Calculated properties

At the PBEsol level, Ga2NP [P3m1] (at a pressure of 10 GPa) shows a unit-cell parameter a of 3.405 Å, a unit cell dimension c of 5.725 Å, a D_calc of 5.327 g cm⁻³, an average nearest-neighbour interatomic distance of 2.019 Å, a minimum first-shell distance around N of 1.920 Å and a distance from N to its farthest first-shell neighbor of 2.032 Å.
According to LDA, IrNbO8Ru2 [Cmm2] has a unit-cell parameter a of 6.411 Å, a length of lattice vector b of 6.538 Å, a unit cell dimension c of 6.047 Å, a D_calc of 8.062 g cm⁻³, an average nearest-neighbour interatomic distance of 1.945 Å and a minimum first-shell distance around Ru of 1.913 Å.
According to PBE, L10 CoPd (ferromagnetic order) has a unit-cell parameter a of 2.666 Å, a unit cell dimension c of 3.755 Å, a D_calc of 10.29 g cm⁻³ and an average nearest-neighbour interatomic distance of 2.661 Å.
According to PBE+D3(BJ), Al2CO (aluminum monoxycarbide) [R3m] has a unit-cell parameter a of 3.228 Å, a unit cell dimension c of 15.14 Å, a D_calc of 2.990 g cm⁻³ and an average nearest-neighbour interatomic distance of 1.913 Å. Experiment gives Al2CO (wurtzite, P63mc) a density of 3.09 g/cm³ (X-ray density).
According to PBE, ordered Sn0.25Ge0.25Si0.5O2 [P1] (+0.5% biaxial strain parallel to (001)) has a unit-cell parameter a of 5.172 Å, a length of lattice vector b of 5.183 Å, a unit cell dimension c of 7.405 Å, a D_calc of 3.141 g cm⁻³, an average nearest-neighbour interatomic distance of 1.691 Å and a minimum first-shell distance around Sn of 1.955 Å.
At the PBE+U level, BaO6V2Y [P-1] shows a unit-cell parameter a of 5.561 Å, a length of lattice vector b of 5.614 Å and a unit cell dimension c of 7.905 Å.
At the PBE+D3(BJ) level, ReS8Ti2W [P-6m2] (-0.8% biaxial strain parallel to (0001)) shows a unit-cell parameter a of 3.207 Å, a unit cell dimension c of 23.45 Å, a D_calc of 5.741 g cm⁻³, an average nearest-neighbour interatomic distance of 2.401 Å, a minimum first-shell distance around Ti of 2.392 Å and a distance from Ti to its farthest first-shell neighbor of 2.411 Å.
At the rev-vdW-DF2 level, AlB5N4P2 [P3m1] (at a pressure of 0.5 GPa) (remark: doubtful: the cell's symmetry or starting geometry may have kept it from a lower structure) shows a unit-cell parameter a of 2.837 Å, a unit cell dimension c of 18.80 Å, a D_calc of 2.521 g cm⁻³, an average nearest-neighbour interatomic distance of 1.685 Å, a minimum first-shell distance around P of 1.743 Å and a distance from P to its farthest first-shell neighbor of 1.759 Å.
At the PBEsol level, GeSb2Se2Te2 [R-3m] shows a unit-cell parameter a of 4.116 Å, a unit cell dimension c of 37.24 Å, a D_calc of 6.649 g cm⁻³ and an average nearest-neighbour interatomic distance of 2.875 Å.
According to LDA, Ge2Pt6Si [P-62m] (+1% axial strain in the [1-100] direction) has a unit-cell parameter a of 6.629 Å, a unit cell dimension c of 3.507 Å, a D_calc of 16.84 g cm⁻³, an average nearest-neighbour interatomic distance of 2.461 Å, a minimum first-shell distance around Ge of 2.432 Å and a distance from Ge to its farthest first-shell neighbor of 2.727 Å.
According to r2SCAN, NaCl-type indium arsenide (+1.6% biaxial strain parallel to (111)) has a unit-cell parameter a of 5.719 Å, a D_calc of 6.741 g cm⁻³, an average nearest-neighbour interatomic distance of 2.860 Å, a minimum first-shell distance around In of 2.860 Å, a distance from In to its farthest first-shell neighbor of 2.860 Å and an εzz (z normal to the (111) plane) of -1.535 %. Measurements on unstrained InAs (F-43m) find a density of 5.672 g/cm³ (single crystal, 293 K).
According to PBEsol, CsCl-type RuTi has a unit-cell parameter a of 3.044 Å, a D_calc of 8.769 g cm⁻³, an average nearest-neighbour interatomic distance of 2.636 Å, a minimum first-shell distance around Ru of 2.636 Å and a distance from Ru to its farthest first-shell neighbor of 2.636 Å. In the lab, RuTi (Pm-3m) shows a = 3.067 Å (B2).
According to PBE, B2C6Fe3Hf7 [P6/mmm] has a unit-cell parameter a of 8.366 Å and a unit cell dimension c of 3.389 Å.
At the PBE level, L10 PtZn (at a pressure of 3 GPa) shows a unit-cell parameter a of 2.862 Å, a unit cell dimension c of 3.512 Å, a D_calc of 15.04 g cm⁻³, an average nearest-neighbour interatomic distance of 2.679 Å, a minimum first-shell distance around Zn of 2.679 Å and a distance from Zn to its farthest first-shell neighbor of 2.862 Å. Measurements on PtZn (P4/mmm) at ambient pressure find a = 2.864, c = 3.51 Å (diffraction).
At the PBE level, ordered Zr0.25Ti0.75N [C2/m] (+2% biaxial strain parallel to (010)) shows a unit-cell parameter a of 10.38 Å, a length of lattice vector b of 3.034 Å, a unit cell dimension c of 5.450 Å, a D_calc of 5.715 g cm⁻³, an average nearest-neighbour interatomic distance of 2.133 Å and a minimum first-shell distance around Ti of 2.103 Å.
According to PBE+U, Gd2Fe17B2 [C2/m] has a unit-cell parameter a of 9.692 Å, a length of lattice vector b of 8.672 Å, a unit cell dimension c of 6.516 Å and an angle β between the conventional lattice vectors a and c of 98.50 °.
According to PBE, ordered Sr0.5Ba0.5RuO3 [Fm-3m] has a unit-cell parameter a of 8.006 Å, a D_calc of 6.771 g cm⁻³, an average nearest-neighbour interatomic distance of 2.167 Å, a minimum first-shell distance around O of 2.001 Å and a distance from O to its farthest first-shell neighbor of 2.001 Å.
At the PBEsol level, Cu4O2SSe [P2] (-0.75% biaxial strain parallel to (001)) shows a unit-cell parameter a of 4.428 Å, a length of lattice vector b of 4.416 Å, a unit cell dimension c of 5.741 Å, a D_calc of 5.877 g cm⁻³, an average nearest-neighbour interatomic distance of 2.034 Å and a minimum first-shell distance around S of 2.268 Å.
According to PBEsol, ordered W0.5Mo0.5O3 [P6/mmm] has a unit-cell parameter a of 7.393 Å, a unit cell dimension c of 7.599 Å, a D_calc of 5.204 g cm⁻³ and an average nearest-neighbour interatomic distance of 1.900 Å.
According to PBEsol, PbGe [F-43m] (-1.6% uniaxial strain along [111]) has a unit-cell parameter a of 6.290 Å, a D_calc of 7.470 g cm⁻³, an average nearest-neighbour interatomic distance of 2.712 Å, a minimum first-shell distance around Ge of 2.712 Å, a distance from Ge to its farthest first-shell neighbor of 2.728 Å and an average Poisson strain of 0.351 %.
At the PBEsol level, CaGe4LaPd4 [C2/m] (-1.5% axial strain in the [010] direction) shows a unit-cell parameter a of 11.01 Å, a length of lattice vector b of 4.271 Å, a unit cell dimension c of 8.660 Å, a D_calc of 7.953 g cm⁻³, an average nearest-neighbour interatomic distance of 2.626 Å and a minimum first-shell distance around Ge of 2.460 Å.
At the PBE level, Ta2O5 (tantalum pentoxide) [I4/mmm] (at a pressure of 1.5 GPa) shows a unit-cell parameter a of 5.283 Å, a unit cell dimension c of 9.559 Å, a D_calc of 5.500 g cm⁻³ and an average nearest-neighbour interatomic distance of 1.915 Å. In the lab, Ta2O5 (β (orthorhombic)) at ambient pressure shows a density of 8.18 g/cm³ (296 K).
At the PBEsol level, NbO8Ti2V [Pmmm] (+1% biaxial strain parallel to (100)) shows a unit-cell parameter a of 2.926 Å, a length of lattice vector b of 6.598 Å, a unit cell dimension c of 6.662 Å, a D_calc of 4.746 g cm⁻³, an average nearest-neighbour interatomic distance of 1.964 Å and a minimum first-shell distance around O of 1.950 Å.
At the PBEsol level, ordered Ba0.5Ca0.5TiO3 [P4/mmm] shows a unit-cell parameter a of 3.918 Å, a unit cell dimension c of 7.817 Å, a D_calc of 5.109 g cm⁻³, an average nearest-neighbour interatomic distance of 2.099 Å, a minimum first-shell distance around Ti of 1.892 Å and a distance from Ti to its farthest first-shell neighbor of 2.017 Å.
According to r2SCAN, MoNb3O6 [R3] (-0.5% biaxial strain parallel to (0001)) has a unit-cell parameter a of 4.858 Å, a unit cell dimension c of 16.51 Å, a D_calc of 6.951 g cm⁻³, an average nearest-neighbour interatomic distance of 2.090 Å, a minimum first-shell distance around O of 2.084 Å and a distance from O to its farthest first-shell neighbor of 2.163 Å.
At the PBE level, TaTi [Cmmm] (+0.5% biaxial strain parallel to (010)) shows a unit-cell parameter a of 3.302 Å, a length of lattice vector b of 4.615 Å, a unit cell dimension c of 4.659 Å, a D_calc of 10.70 g cm⁻³, an average nearest-neighbour interatomic distance of 2.837 Å and a minimum first-shell distance around Ti of 2.837 Å.
According to PBE, a two-dimensional crystal of TaS2 (tantalum disulfide) has a unit-cell parameter a of 3.377 Å, an average nearest-neighbour interatomic distance of 2.481 Å and a thickness between the outermost atoms of 3.068 Å.
At the PBE level, Co6MoNb [P-6m2] (-3.6% axial strain in the [11-20] direction) shows a unit-cell parameter a of 5.135 Å, a unit cell dimension c of 4.146 Å, a D_calc of 9.760 g cm⁻³, an average nearest-neighbour interatomic distance of 2.430 Å, a minimum first-shell distance around Nb of 2.474 Å and a distance from Nb to its farthest first-shell neighbor of 2.589 Å.
At the PBEsol level, Si2CGe [Pmn21] (-0.75% biaxial strain in the (001) plane) shows a unit-cell parameter a of 3.353 Å, a length of lattice vector b of 7.123 Å, a unit cell dimension c of 4.908 Å, a D_calc of 3.990 g cm⁻³, an average nearest-neighbour interatomic distance of 2.017 Å and a minimum first-shell distance around C of 1.906 Å.
At the PBEsol level, Cu2Hg3Pt3 [P4mm] (-1% biaxial strain parallel to (001)) shows a unit-cell parameter a of 4.018 Å, a unit cell dimension c of 8.002 Å, a D_calc of 16.89 g cm⁻³, an average nearest-neighbour interatomic distance of 2.726 Å, a minimum first-shell distance around Hg of 2.811 Å and a distance from Hg to its farthest first-shell neighbor of 3.149 Å.
At the PBE+D3(BJ) level, ordered W0.75Mo0.25Te2 [Pm] (-2% axial strain in the [100] direction) shows a unit-cell parameter a of 6.154 Å, a length of lattice vector b of 3.499 Å, a unit cell dimension c of 13.67 Å, a D_calc of 9.414 g cm⁻³, an average nearest-neighbour interatomic distance of 2.740 Å and a minimum first-shell distance around Te of 2.713 Å.
According to PBEsol, In2MgO6Zn2 [R3m] has a unit-cell parameter a of 3.420 Å, a unit cell dimension c of 41.64 Å, a D_calc of 5.678 g cm⁻³, an average nearest-neighbour interatomic distance of 1.999 Å, a minimum first-shell distance around Zn of 1.942 Å and a distance from Zn to its farthest first-shell neighbor of 2.054 Å.